Formula, Space group, System, Method, Result, measured
Ir2ZnGa, Fm-3m, -, GGA-PBEsol, cell parameter a 6.006 angstrom; calculated density 15.92 g/cm3; average distance from each atom to its closest neighbor 2.601 angstrom, -
Zr3Ni4Si3Ge, Imm2, (001)-plane biaxial strain: -1%, r2SCAN meta-GGA, cell parameter a 3.825 angstrom; unit-cell parameter b 12.63 angstrom; unit-cell edge length c 6.443 angstrom; calculated density 7.096 g/cm3; average distance from each atom to its closest neighbor 2.441 angstrom; minimum first-shell distance around Ge 2.391 angstrom, -
Ge3Bi2Se6, R3m, at a pressure of 2 GPa, r2SCAN+rVV10, cell parameter a 3.920 angstrom; unit-cell edge length c 60.27 angstrom; calculated density 6.891 g/cm3; average distance from each atom to its closest neighbor 2.727 angstrom; minimum first-shell distance around Se 2.593 angstrom; distance from Se to its farthest first-shell neighbor 3.069 angstrom, -
C4H10Se, P21, -, rVV10, cell parameter a 5.252 angstrom; unit-cell parameter b 4.974 angstrom; unit-cell edge length c 10.69 angstrom; calculated density 1.641 g/cm3; average distance from each atom to its closest neighbor 1.152 angstrom; β (conventional cell) 96.58 degrees, -
γ-TiAl, P4/mmm, +0.5% uniaxial deformation along [001], r2SCAN meta-GGA, cell parameter a 2.808 angstrom; unit-cell edge length c 4.082 angstrom; calculated density 3.862 g/cm3; average distance from each atom to its closest neighbor 2.808 angstrom; minimum first-shell distance around Al 2.808 angstrom; distance from Al to its farthest first-shell neighbor 2.847 angstrom, "TiAl (tetragonal P4/mmm): a = 2.831, c = 4.067 Å (phase in multiphase Ta-doped Ti-Al alloy, XRD Rietveld refinement); unstrained TiAl (γ, L1_0, P4/mmm): density = 3.837 g/cm³"
CO2, P42/mnm, -, r2SCAN+D3(BJ), cell parameter a 4.198 angstrom; unit-cell edge length c 4.608 angstrom; calculated density 1.800 g/cm3; average distance from each atom to its closest neighbor 1.167 angstrom, "CO2 (solid, Pa-3): density = 1.563 g/cm³ (dry ice)"
TiSnPtSe6, P312, at a pressure of 4 GPa, r2SCAN+rVV10, cell parameter a 6.329 angstrom; unit-cell edge length c 5.686 angstrom; calculated density 7.034 g/cm3; average distance from each atom to its closest neighbor 2.540 angstrom; minimum first-shell distance around Ti 2.561 angstrom; distance from Ti to its farthest first-shell neighbor 2.561 angstrom, -
YCo2In, Pmma, -, r2SCAN meta-GGA, cell parameter a 4.979 angstrom; unit-cell parameter b 4.009 angstrom; unit-cell edge length c 7.276 angstrom; calculated density 7.355 g/cm3; average distance from each atom to its closest neighbor 2.597 angstrom, -
MoCl3, Pm-3m, -, r2SCAN meta-GGA, cell parameter a 4.775 angstrom; calculated density 3.086 g/cm3; average distance from each atom to its closest neighbor 2.387 angstrom; minimum first-shell distance around Mo 2.387 angstrom; distance from Mo to its farthest first-shell neighbor 2.387 angstrom, MoCl3 (monoclinic): density = 3.74 g/cm³ (298 K)
Ge10SiC, Cm, at 1 GPa, r2SCAN meta-GGA, cell parameter a 14.33 angstrom; unit-cell parameter b 3.839 angstrom; unit-cell edge length c 9.214 angstrom; calculated density 5.226 g/cm3; average distance from each atom to its closest neighbor 2.281 angstrom; minimum first-shell distance around C 2.054 angstrom, -
Ac2SiI2, P-3m1, -, rev-vdW-DF2, cell parameter a 4.625 angstrom; unit-cell edge length c 11.00 angstrom; calculated density 5.996 g/cm3; average distance from each atom to its closest neighbor 3.271 angstrom; minimum first-shell distance around Ac 3.177 angstrom; distance from Ac to its farthest first-shell neighbor 3.411 angstrom, -
ZrVCu2Ga4, P4mm, -, r2SCAN meta-GGA, cell parameter a 3.798 angstrom; unit-cell edge length c 8.410 angstrom; calculated density 7.503 g/cm3; average distance from each atom to its closest neighbor 2.596 angstrom; minimum first-shell distance around V 2.643 angstrom; distance from V to its farthest first-shell neighbor 2.800 angstrom, -
Sn2Pb2GeSTe4, Imm2, (001)-plane biaxial strain: +1%, r2SCAN meta-GGA, cell parameter a 4.475 angstrom; unit-cell parameter b 22.30 angstrom; unit-cell edge length c 6.471 angstrom; calculated density 6.515 g/cm3; average distance from each atom to its closest neighbor 2.905 angstrom; minimum first-shell distance around Te 2.994 angstrom, -
Ta2N, P-31m, (0001)-plane biaxial strain: -1.5%, r2SCAN meta-GGA, cell parameter a 5.211 angstrom; unit-cell edge length c 5.002 angstrom; calculated density 15.92 g/cm3; average distance from each atom to its closest neighbor 2.137 angstrom; minimum first-shell distance around N 2.133 angstrom; distance from N to its farthest first-shell neighbor 2.150 angstrom, "unstrained Ta2N (P-31m): a = 5.285, c = 4.919 Å; unstrained Ta2N (hexagonal L'3, P63/mmc): density = 15.86 g/cm³ (X-ray density)"
Ca4ZnO5, I4, +0.5% biaxial strain in the (001) plane, HSE06 hybrid DFT, cell parameter a 7.444 angstrom; unit-cell edge length c 4.774 angstrom; calculated density 3.838 g/cm3; average distance from each atom to its closest neighbor 2.256 angstrom; minimum first-shell distance around Zn 2.066 angstrom; distance from Zn to its farthest first-shell neighbor 2.270 angstrom, -
LiSbS, P21/m, -, rev-vdW-DF2, cell parameter a 4.458 angstrom; unit-cell parameter b 4.396 angstrom; unit-cell edge length c 7.087 angstrom; calculated density 3.844 g/cm3; average distance from each atom to its closest neighbor 2.455 angstrom; β (conventional cell) 90.36 degrees, -